Simulation summary

## La2Ga2In2O [I4/mmm]
MACE-MPA-0 (machine-learned potential) results
shear modulus (Hill average): 15.49 GPa
Young's modulus (Hill average): 40.77 GPa
elastic constant C11: 58.68 GPa
elastic constant C12: 18.55 GPa
elastic constant C13: 25.81 GPa
elastic constant C33: 81.41 GPa

## hexagonal PdRbCsGe2 [P-6m2]
PBEsol results
density: 3.605 g/cm³
mean distance to the nearest neighbour: 2.780 Å
lattice constant a: 6.028 Å
lattice constant c: 6.881 Å
mean distance from the Ge site to its first shell of neighbours: 2.218 Å

## rhombohedral PtIrGe2Si2 [R-3m]
r2SCAN results
lattice constant a: 4.114 Å
lattice constant c: 20.38 Å
density: 9.814 g/cm³
mean distance to the nearest neighbour: 2.520 Å
shortest distance from Ge to its first shell of neighbours: 2.523 Å
longest distance from Ge to its first shell of neighbours: 2.548 Å

## trigonal Ga3Se2S [P3m1], -1.5% biaxial strain parallel to (0001)
HSE06+D3 results
computed smallest direct gap: 2.377 eV
hole mass (harmonic mean over directions): 0.444 m_e
energy relative to the unstrained cell: 4.635 meV/atom
mean in-plane stress, positive in tension: -2.012 GPa

## monoclinic ordered SnS1.5Se0.5 [Pm]
DD-RSH-CAM results
computed band gap: 1.89 eV

## tetragonal MoZr2Ge2 [P4/mbm], lattice parameters set to Zr2MoSi2 values
r2SCAN results
mean distance to the nearest neighbour: 2.583 Å
mean distance from the Ge site to its 9 nearest neighbours: 2.698 Å

## Ti3Pt2NiSi3 [Imm2]
r2SCAN results
mean electron mass: 1.51 m_e

## tetragonal RhYC [P42/mmc]
r2SCAN results
elastic constant C33: 160.4 GPa
elastic constant C44: 41.47 GPa
Poisson's ratio (Hill average): 0.318
longitudinal speed of sound in a polycrystal: 5.732 km/s
transverse speed of sound in a polycrystal: 2.962 km/s
elastic Debye temperature: 388.1 K

## ZrTi3Se12 [Cm]
GFN1-xTB (tight binding) results
remark: doubtful
computed band gap: 0.00 eV

## Bi4Se7S [Cm]
rev-vdW-DF2 results
remark: doubtful
mean electron mass: 0.22 m_e

## Ta5Nb [P-3m1]
SevenNet-l3i5 (machine-learned potential) results
volume: 18.3 Å³/atom

## LaAu6Si2 [P4/mmm]
HSE06 results
computed band gap: 0.00 eV

## Sc2VAsO8 [Amm2], +2.25% biaxial strain in the (001) plane
GW (G0W0 from PBEsol) results
computed smallest direct gap: 5.606 eV
median energy of the optical transitions: 10.01 eV

## tetragonal SnSc2Te [I-42d]
r2SCAN results
volume: 35.8 Å³/atom

## double perovskite MoMnBa2O6 [Fm-3m]
PBEsol results
largest spin moment on one atom: 3.478 μB
experiment: ordered moment 4.04 μB (cubic rock-salt-ordered double perovskite, powder, for Mn, neutron diffraction)

## hexagonal NiLa [P63/mmc]
LDA results
computed band gap: 0.00 eV
experiment: NiLa (Cmcm): band gap 0 eV (a metal, no gap)

## hexagonal Laves phase Mn2Co3Ge [P63/mmc], -1.5% biaxial strain in the (11-20) plane
r2SCAN results
net moment: 2.12 μB/atom

## tetragonal titania [I41/amd]
AM05 results
computed band gap: 3.28 eV
experiment: TiO2 (phase not stated): band gap 3.2 eV (pure)

## triclinic Ag2BaSiS3Se [P1]
r2SCAN results
energy of formation: -1.04 eV/atom

## tetragonal ZnPt5P [P4/mmm], under 5 GPa pressure
revTPSS results
computed band gap: 0.00 eV

## tetragonal Pt2CaAs [I-42d], lattice parameters set to BaPt2As values
r2SCAN+SOC results
density of states within about 0.2 eV of the Fermi level: 0.389 states/eV per atom

## tetragonal SnTa [I4/mmm], lattice parameters set to VSn values
SCAN results
density of states within about 0.2 eV of the Fermi level: 0.767 states/eV per atom
mean Fermi velocity: 3.911 10⁵ m/s

## TiSn3O8 [Immm]
DD-PBE0 results
computed smallest direct gap: 3.985 eV

## L12 Cu3Pd [Pm-3m], uniaxial strain ε = -3% along [111]
r2SCAN results
volume: 12.3 Å³/atom
experiment: unstrained Cu3Pd (Pm-3m): volume 12.56 Å³/atom (diffraction)